rock-salt InSe [Fm-3m], (001) surface, 11.6 Å film
functional: HSE12s
remark: doubtful
E_vac − EF: 4.27 eV
experiment: InSe (R3m): work function = 4.5 eV ((001) face, XPS secondary-electron cutoff)

orthorhombic BrF₂K₃ (1 0 0) surface [Immm, no. 71], 10.7 Å thick film
functional: vdW-DF2
E_vac − E_CBM: 2.22 eV

chalcopyrite AlAs₂Ga [I4̄2d, no. 122]
functional: HISS+SOC
calculated minimum direct band gap: 2.234 eV

orthorhombic MoSiZr (0 0 1) surface [Pnma, no. 62], 12.3 Å thick film
functional: DFT-r2SCAN
D(E) averaged from about 0.2 eV below to about 0.2 eV above EF: 0.575 states/eV per atom

tetragonal Co₂V₂Zn [P4/mbm, no. 127]
functional: MACE-MPA-0 (machine-learned potential)
softest optical mode frequency at q = 0 (negative if unstable): 101.2 cm^-1

BaSrPt8B2 [P6/mmm], neutral Pt vacancy (13-fold site), 36-atom cell
functional: r²SCAN+D3(BJ)
D(E) averaged from about 0.4 eV below to about 0.4 eV above EF: 0.464 states/eV per atom

tetragonal Ga₂GeTe (1 1 0) surface [I4̄2d, no. 122], 4.2 Å thick film
functional: DFT-HSE06
avg. NN distance rNN: 2.495 Å
height difference between the highest and lowest nuclei in the film: 3.000 Å
minimum interatomic distance: 2.448 Å

triclinic Br₂Cl₂In₂Pb [P1̄, no. 2], tin at the lead position, 1-in-5 replacement
functional: OFR2
remark: doubtful: it includes the strain energy of another functional's geometry
substitution energy E_sub: 0.66 eV

cubic CaCu₄Rh [F4̄3m, no. 216], neutral rhodium vacancy, 24-atom cell, chemical potentials of the pure elements
functional: DFT-PBEsol
defect formation energy: 0.94 eV

MoNiB2, (001) film, about 13 Å thick (on the ordered crystal's own axes), with Co for the outermost Ni
functional: HSE12
remark: doubtful
E_vac − EF: 4.06 eV

orthorhombic InNTi₃ [Cmmm, no. 65], sulfur at the nitrogen position, 1-in-6 replacement
functional: vdW-DF2
D(E) averaged from about 0.4 eV below to about 0.4 eV above EF: 0.747 states/eV per atom

rhombohedral AsISr₂ (112̄0) surface [R3̄m, no. 166], 9.1 Å thick film
functional: DFT-HSE06
calculated energy gap: 1.66 eV

tetragonal N₄TiZr₃ [I4/mmm, no. 139], oxygen at the nitrogen position (next to 1 Ti and 5 Zr), 1-in-16 replacement
functional: BEEF-vdW
D(E) averaged from about 0.4 eV below to about 0.4 eV above EF: 0.426 states/eV per atom

hexagonal CuSc₆Se₂ [P6̄2m, no. 189]
functional: LAK
calculated energy gap: 0.00 eV

orthorhombic CuIr₂Mg₃ (1 0 0) surface [Cmmm, no. 65], 8.6 Å thick film
functional: mBEEF
D(E) averaged from about 0.2 eV below to about 0.2 eV above EF: 0.422 states/eV per atom

trigonal AlCuTi₂ [P3m1, no. 156]
functional: DFT-HSE06
D(E) averaged from about 0.4 eV below to about 0.4 eV above EF: 0.622 states/eV per atom

trigonal CoNi₂Si₄V₂ [P3m1, no. 156], neutral silicon vacancy (next to 1 Co, 3 Ni and 6 Si), cell size N_atoms = 36
functional: DFT-r2SCAN
remark: doubtful
D(E) averaged from about 0.4 eV below to about 0.4 eV above EF: 0.573 states/eV per atom

trigonal Au₂CaSn₂Sr [P3̄m1, no. 164], europium at the strontium position, 1-in-6 replacement
functional: DFT-HSE06
D(E) averaged from about 0.4 eV below to about 0.4 eV above EF: 0.298 states/eV per atom
spin polarisation near the Fermi level: 1.23 %
net spin magnetic moment per cell: 7.338 μB
maximum atom-resolved spin moment: 7.025 μB

monoclinic Pb₃S₄Sn [P2₁/m, no. 11], neutral lead vacancy (site 3 of 3), cell size N_atoms = 32
functional: mBEEF
net spin magnetic moment per cell: 0.002 μB
maximum atom-resolved spin moment: 0.000 μB

cubic HgYb (1 1 0) surface [Pm3̄m, no. 221], 13.0 Å thick film
functional: DFT-r2SCAN
remark: doubtful
D(E) averaged from about 0.2 eV below to about 0.2 eV above EF: 2.051 states/eV per atom

tetragonal As₂Fe₄Sc (1 0 0) surface [P4₂/mnm, no. 136], 10.4 Å thick film
functional: DFT (LDA)
remark: doubtful: it includes the strain energy of another functional's geometry
surface energy σ: 2.18 J/m²

CoCuInBi [Pmc21], (010) surface, 5.5 Å film
functional: HISS
calculated energy gap: 0.00 eV

orthorhombic C₃MoY₃ [Cmcm, no. 63], neutral yttrium vacancy (site 2 of 2), cell size N_atoms = 28
functional: DFT-HSE06
D(E) averaged from about 0.4 eV below to about 0.4 eV above EF: 0.188 states/eV per atom

tetragonal CdMgSn₈Te₁₀ [P4/m, no. 83]
functional: revTPSS
remark: doubtful
D(E) averaged from about 0.4 eV below to about 0.4 eV above EF: 0.122 states/eV per atom

tetragonal BaGe₂IrRu [I4̄m2, no. 119]
functional: HSE12s
D(E) averaged from about 0.4 eV below to about 0.4 eV above EF: 0.323 states/eV per atom

tetragonal IrNbNiZn [I4̄m2, no. 119]
functional: mBEEF
remark: doubtful: the average over energy may be far from the value at the Fermi level itself, and can even change the other way
D(E) averaged from about 0.4 eV below to about 0.4 eV above EF: 0.534 states/eV per atom

orthorhombic Ba₂CuO₃ [Immm, no. 71], yttrium at the barium position, 1-in-10 replacement
functional: DFT-r2SCAN
unit-cell parameter a: 3.701 Å
unit-cell parameter b: 4.040 Å
c-axis length: 13.38 Å
average bond length at the dopant site (7 nearest neighbors): 2.437 Å
volumetric strain based on volume per atom: -2.026 %

EuNbO4 [C2/c], Ti substituting for Eu, 1 in 4
functional: DFT-PBEsol
unit-cell parameter a: 7.184 Å
unit-cell parameter b: 10.94 Å
c-axis length: 5.103 Å
average bond length at the dopant site (8 nearest neighbors): 2.133 Å
volumetric strain based on volume per atom: -4.776 %

hexagonal Al₂In₃Ti₃ (101̄0) surface [P6̄2m, no. 189], 19.2 Å thick film
functional: DFT-HSE06
E_vac − EF: 3.91 eV

Ru2Co5, (0001) film, about 14 Å thick ({111} on the underlying cubic axes), with Ir for the outermost Ru
functional: DFT-HSE06
calculated energy gap: 0.00 eV

Ta6AgAu3 [Amm2]
functional: SevenNet-l3i5 (machine-learned potential)
Voigt–Reuss–Hill shear modulus: 37.72 GPa
polycrystalline Young's modulus (Hill): 105.5 GPa
maximum zone-centre vibrational frequency of the computational cell: 162.5 cm^-1
excess enthalpy over a mechanical mixture of I4/mmm Ta₃Ag₂ and I4/mmm Ta₃Au₂: -2.433 meV per atom
isotropic Poisson ratio (VRH): 0.399
longitudinal acoustic velocity (polycrystalline average): 3.697 km/s

tetragonal rubidium calcium chloride [P4/mbm, no. 127]
functional: HSE12
calculated energy gap: 6.94 eV